rock-salt PbSe / MS2 (remark: without LO-TO splitting) / highest zone-center phonon 55 cm⁻¹; vs observed: zone-centre TO phonon 44 cm⁻¹ (300 K)
TiSi (Cmmm), -2.4% biaxial strain in the (100) plane / PBEsol / longest distance from Si to its first shell of neighbours 2.745 Å / strain normal to the (100) plane 3.201 %
MnVAsP (P3m1), pressure: 3 GPa / PBEsol / calculated band gap 0.0 eV
ZnSiN2 (R3m), -2.25% uniaxial strain along [11-20] / PET-OMAD-S (machine-learned potential) / energy relative to the unstrained cell 4.313 meV/atom / uniaxial stress, positive in tension -5.829 GPa
Cs$_{2}$TiF$_{6}$ (P$\bar{3}$m1), +2.4% strain applied along the [1$\bar{1}$00] axis / r2SCAN / energy relative to the unstrained cell 0.858 meV/atom / uniaxial stress, positive in tension 0.798 GPa
ordered BaZr$_{0.5}$Ti$_{0.5}$O$_{3}$ (Amm2), +2.25% shear deformation between [010] and [100] / PBE+U (remark: doubtful) / hole mass (harmonic mean over directions) 1.206 m_e
Sr2MgMoO6 (I4/m), -2.4% uniaxial strain along [100] / PET-OMat-S (machine-learned potential) / lowest optical phonon at the zone centre (negative if imaginary) 41.43 cm⁻¹
Rh$_{2}$O$_{3}$ (R$\bar{3}$c), under biaxial strain of +1% in the (0001) plane / HSE06 / calculated smallest direct gap 2.623 eV; vs observed: unstrained Rh2O3 (III, Pbca): band gap 1.2 eV
Heusler TiCo$_{2}$Sn (Fm$\bar{3}$m) / PBE / mean Fermi velocity 3.305 10⁵ m/s / shear modulus (Hill average) 77.80 GPa / Young's modulus (Hill average) 201.8 GPa / elastic constant C11 239.8 GPa / elastic constant C12 128.4 GPa / elastic constant C44 97.33 GPa
VCr$_{3}$B$_{3}$C (Amm2) / PW91 / density of states within about 0.2 eV of the Fermi level 0.658 states/eV per atom
ScInAlN$_{3}$ (Cm), (001)-plane biaxial strain: -3.6%, cell clamped out of plane / PBEsol / calculated smallest direct gap 2.279 eV
GaAl$_{2}$Sb$_{2}$As (P3m1), under biaxial strain of +2% in the (10$\bar{1}$0) plane / PBE / energy relative to the unstrained cell 6.496 meV/atom / mean in-plane stress, positive in tension 1.916 GPa
VTi$_{3}$O$_{8}$ (C222) / PBE / formation energy -2.9 eV per atom
ordered In$_{0.25}$Ga$_{0.75}$Se (P3m1) / rev-vdW-DF2 / formation energy -0.5 eV per atom
ordered Hg$_{3}$SnSe$_{3.5}$Te$_{0.5}$ (Pm) / PET-OMAD-S (machine-learned potential) / formation energy -0.2 eV per atom
CuNa$_{2}$SbI$_{6}$ (P4/m) / r2SCAN (remark: doubtful: it includes the strain energy of another functional's geometry) / formation energy -0.8 eV per atom
Mo2CoNiSi2 (R-3m), -1.5% uniaxial strain along [11-20] / optB88-vdW / density of states within about 0.2 eV of the Fermi level 0.668 states/eV per atom
Nb$_{2}$C (P$\bar{3}$m1), pressure: 3 GPa / PBE / lattice constant a 3.124 Å / lattice constant c 4.966 Å / density 7.825 g/cm³ / mean distance to the nearest neighbour 2.191 Å / shortest distance from Nb to its first shell of neighbours 2.191 Å / longest distance from Nb to its first shell of neighbours 2.191 Å; vs observed: Nb2C (Mo2C type, P-3m1) at ambient pressure: density 7.85 g/cm³ (x-ray); Nb2C (Mo2C type, pseudohexagonal, P-3m1) at ambient pressure: a = 3.128, c = 4.974 Å
BaCd$_{2}$Sb$_{2}$ (P$\bar{3}$m1) / LDA / density of states within about 0.2 eV of the Fermi level 0.053 states/eV per atom
NaPtGe$_{3}$ (I4mm) / PET-OMat-S (machine-learned potential) / volume 21 Å³ per atom
Nb$_{2}$CGa MAX phase / LAK / calculated band gap 0.0 eV
Ru$_{2}$PtNiSi$_{4}$ (Pm) / r2SCAN / volume 14 Å³ per atom
ordered Cd$_{0.5}$Zn$_{0.5}$S$_{0.5}$Se$_{0.5}$ (P3m1), pressure: 6 GPa / LDA / calculated band gap 0.6 eV; vs observed: Cd0.5Zn0.5S0.5Se0.5 (wurtzite, P63mc): band gap 2.43 eV (film, 300 K, optical transmission)
ordered Ga$_{0.5}$Al$_{0.5}$NO$_{4}$ (C2), (001)-plane biaxial strain: +1.6%, cell clamped out of plane / HSE06@PBE / calculated band gap 6.2 eV